Calculated properties

Task: estimate the DFT-HSE06 result for AgCaBr3 [R-3m, no. 166].
Answer: calculated minimum direct energy gap 3.10 eV

Q: What does DFT-HSE06 give for beta-platinum dioxide [Pnnm, no. 58]?
A: The calculated minimum direct energy gap is 2.25 eV.

Q: What does DFT-r2SCAN give for AlHTe [I4122, no. 98]?
A: The ρ is 2.91 g/cm^3, the decomposition energy ΔE_d (compound minus competing phases) is 128 meV atom⁻¹ and the atomization energy per atom is 2.95 eV/atom.

Task: estimate the r2SCAN+rVV10 result for CuMn2ReH6 [Fm-3m, no. 225].
Answer: max. atomic moment 4.14 Bohr magnetons, magnetic polarization J 0.00 T and E(lowest non-FM order) − E(FM) -204 meV per magnetic atom

Q: What does DFT-r2SCAN give for Fe8Al [R-3]?
A: The magnetization M is 2.25 Bohr magnetons per atom.

Task: estimate the PBEsol+DMFT at 600 K with a fixed double counting, paramagnetic result for Ni2Fe2YCaGe2Si2 [P-4m2, no. 115] (double counting: fixed, kelvin: 600).
Answer: DMFT-calculated electronic gap of the paramagnet 0.0 eV, DMFT mass enhancement 1/Z 1.7, Sommerfeld constant per formula unit calculated within DMFT 34.4 mJ/(mol K²), maximum persistent local magnetic moment along one axis in the paramagnetic state (DMFT) 0.8 Bohr magnetons and largest unscreened (instantaneous) local moment along one axis within DMFT 1.89 Bohr magnetons

Q: What does DFT-PBE give for FeSi-type SnRh?
A: The ρ is 10.45 g/cm^3, the decomposition energy ΔE_d (compound minus competing phases) is 12 meV atom⁻¹, the atomization energy per atom is 4.89 eV/atom and the density of states at the Fermi level is 0.24 per eV per atom.

Q: What does DFT-PBE give for chalcopyrite cadmium tin arsenide?
A: The cell volume per atom is 29.4 Å^3/atom.

Task: estimate the the learned potential PET-OMATPES, at its own relaxed structure and not DFT's result for Rh2GaFeO6 [P-6m2, no. 187].
Answer: volume after relaxation with a machine-learning potential only 10.68 Å^3/atom, energy of formation from structural optimisation using only a machine-learning force field -1.322 eV/atom and MLIP E_hull (MLIP-relaxed structure) 9 meV atom⁻¹

Q: What does DFT-PBE give for platinum monoboride [I4/mmm, no. 139]?
A: The rigidity modulus is 72 GPa and the Young's modulus is 192 GPa.

Q: What does rev-vdW-DF2 give for Ag2K5Se2Cl3 [R-3m, no. 166]?
A: The E_f is -1.41 eV/atom.

Q: What does r2SCAN+rVV10 give for Mn2Cs9Te4Cl5 [I4/mmm, no. 139]?
A: The max. atomic moment is 4.33 Bohr magnetons, the magnetic polarization J is 0.00 T and the E(lowest non-FM order) − E(FM) is -97 meV per magnetic atom.

Q: What does DFT-r2SCAN give for Zn2IrLi [Fm-3m, no. 225]?
A: The E_f is -0.37 eV/atom.

Task: estimate the r2SCAN+rVV10 result for Sb4As2Te3 [P-3m1].
Answer: E_f -0.04 eV/atom

Task: estimate the DFT-r2SCAN result for YGa [Cmcm].
Answer: cell volume per atom 23.9 Å^3/atom
In the lab, it shows a volume of 23.79 Å³/atom (diffraction).

Q: What does DFT-r2SCAN give for PaSi2 [I41/amd, no. 141] (treated as non-magnetic)?
A: The rigidity modulus is 68.7 GPa and the Young's modulus is 177 GPa.

Task: estimate the DFT-r2SCAN result for NaRuP2O8 [R-3, no. 148].
Answer: E_f -1.92 eV/atom

Task: estimate the r2SCAN+rVV10 result for La438 [I4/mmm, no. 139].
Answer: calculated band gap 0.00 eV

Task: estimate the DFT-r2SCAN result for CuAgCsF5 [C2/c, no. 15].
Answer: current spin polarization P (maximized over direction) 99 %, largest altermagnetic splitting between spin-up and spin-down bands 0.44 eV, mean altermagnetic spin-splitting energy ⟨ΔE⟩ 0.108 eV and energy gain of the most stable altermagnetic configuration over the lowest non-altermagnetic one 0.0 meV per magnetic atom

Task: estimate the HSE06 under pressure (with r2SCAN+rVV10's cells and pressures) result for Cs5S2Cl [P212121].
Answer: HSE06 volume deformation potential of the minimum direct band gap -3.49 eV

Task: estimate the r2SCAN+U result for MoVFeO7 [P-1, no. 2].
Answer: max. atomic moment 4.01 Bohr magnetons, magnetic polarization J 0.00 T and E(lowest non-FM order) − E(FM) -5 meV per magnetic atom
In experiments on it, the ordered moment is 4 μB (for Fe, at 4 K, by neutron diffraction).

Q: What does r2SCAN+rVV10 give for Mn7Cs2As4Te2 [Pmm2, no. 25]?
A: The E_f is -0.64 eV/atom.

Q: What does DFT-PBE give for Cs5CrS4 [P42/nmc]?
A: The E_f is -0.93 eV/atom.

Q: What does DFT-r2SCAN give for Li4BN2I [I41/amd, no. 141]?
A: The ρ is 2.36 g/cm^3, the decomposition energy ΔE_d (compound minus competing phases) is 44 meV atom⁻¹ and the atomization energy per atom is 3.94 eV/atom.

Q: What does r2SCAN+rVV10 with independent particles and HSE06's gap, where absorption reaches 1 per μm give for CuBi2O2I3 [P4/nmm, no. 129] (gap: HSE06, wavelength: 589, thickness: 500)?
A: The photon energy at α = 1 × 10⁴ cm⁻¹ is 2.36 eV.

Task: estimate the r2SCAN+rVV10 result for Rb2Pb3O7 [P31m].
Answer: magnetization M 0.00 Bohr magnetons per atom

Task: estimate the r2SCAN+U result for CrMn7O12 [C2/c, no. 15].
Answer: max. atomic moment 3.44 Bohr magnetons, magnetic polarization J 1.72 T and E(lowest non-FM order) − E(FM) 6 meV per magnetic atom

Q: What does DFT-r2SCAN give for rhodium monoboride [P63/mmc, no. 194]?
A: The cell volume per atom is 10.1 Å^3/atom.

Q: What does DFT-r2SCAN give for MoFeLi2O6 [R3, no. 146]?
A: The cell volume per atom is 9.6 Å^3/atom.

Q: What does r2SCAN+D3 give for BiSrLi [Pnma, no. 62]?
A: The cell volume per atom is 28.3 Å^3/atom.

Q: What does r2SCAN+U give for LiV2F6 [R3]?
A: The magnetization M is 0.56 Bohr magnetons per atom.

Q: What does r2SCAN+U+rVV10 give for FeBrCl [Pmn21, no. 31]?
A: The largest altermagnetic splitting between spin-up and spin-down bands is 0.33 eV, the mean altermagnetic spin-splitting energy ⟨ΔE⟩ is 0.049 eV and the energy gain of the most stable altermagnetic configuration over the lowest non-altermagnetic one is 10.5 meV per magnetic atom.